Simulation summary

Crystal, Space group, Theory, Result, lab value
C14H20CoN8O8, "P-1, No. 2", r2SCAN+rVV10, electron density-of-states effective mass 12 mₑ; effective conduction band density of states (300 K) 1.1e+21 cm^-3; ΔE to next CB (same spin) 0.09 eV; energy of the opposite-spin conduction band minimum above the CBM 0.01 eV; density of states effective mass of holes 15 mₑ; effective valence band density of states (300 K) 1.5e+21 cm^-3, -
Al2Ga3Sr3, "Pnma, No. 62", DFT (r2SCAN), ΔEf -0.44 eV atom⁻¹, -
CeCsMnO3, "Cmcm, No. 63", r2SCAN+U, minimum manganese–oxygen bond distance d_min 1.98 Å; minimum cerium–oxygen bond distance d_min 2.40 Å; minimum cesium–oxygen bond distance d_min 3.22 Å, -
B5LiO10Pb2, "P21/m, No. 11", DFT (r2SCAN), shear modulus 30.3 GPa; E 77.6 GPa; ν 0.28; density ρ 5.17 g/cm3; bulk modulus 55.5 GPa; A^U 1.5, -
AcCa2O6Sb, "Pc, No. 7", DFT (r2SCAN), mean atoms-in-molecules (AIM) basin volume for Ca 11.8 Å³; mean atoms-in-molecules (AIM) basin volume for Ac 21.0 Å³; mean atoms-in-molecules (AIM) basin volume for Sb 8.8 Å³; mean atoms-in-molecules (AIM) basin volume for O 14.5 Å³, -
CsGdH8N4, "Cc, No. 9", DFT (r2SCAN), minimum nitrogen–hydrogen bond distance d_min 1.02 Å; minimum gadolinium–nitrogen bond distance d_min 2.38 Å; minimum cesium–nitrogen bond distance d_min 3.23 Å, -
copper bismuthate, "P4/ncc, No. 130", DFT (r2SCAN), ab-plane effective electron mass 6.5 mₑ; electron mass parallel to the c-axis 3.3 mₑ, -
Ti4Nb4Mo3, C2/m, DFT (r2SCAN), L* value 80; a* (CIELAB colour) 2; CIE b* 2; C* (CIELAB color) 3, -
CaNNiSi, "P4/nmm, No. 129", DFT (r2SCAN), ΔEf -1.01 eV atom⁻¹, -
BrI2Rb3, "P-3m1, No. 164", r2SCAN+rVV10, mean atoms-in-molecules (AIM) basin volume for Rb 30.4 Å³; mean atoms-in-molecules (AIM) basin volume for I 63.5 Å³; mean atoms-in-molecules (AIM) basin volume for Br 50.3 Å³, -
AgTeO4, Cccm, DFT (r2SCAN), splitting between the top valence band and the next same-spin band 0.79 eV, -
UPCl10, P-1, r2SCAN+rVV10, U 6d electron count per atom (filled states) 2.5; U 5f electron count per atom (filled states) 2.7; occupied U 5f band centre relative to the VBM -1.30 eV; P 3p electron count per atom (filled states) 1.6; occupied P 3p band centre relative to the VBM -7.62 eV; Cl 3p electron count per atom (filled states) 5.2, -
F6MgRuTl, "Cm, No. 8", hybrid DFT (HSE06), calculated band-gap energy 2.67 eV, -
Ni2Sc3Zn4, "C2/m, No. 12", DFT (r2SCAN), worst-axis ρ0λ 31.5 ×10⁻¹⁶ Ω m², -
Ba2As2Se5, Cc, r2SCAN+rVV10, atomic volume 31.8 Å³/atom, "Ba2As2Se5 (P21): volume = 29.21 Å³/atom (293 K, diffraction)"
ordered Zr2.5Ti0.5Ru2, "P4/mmm, No. 123", DFT (r2SCAN), mean Bader charge on zirconium atoms 1.30 e; mean Bader charge on titanium atoms -0.02 e; mean Bader charge on ruthenium atoms -1.62 e, -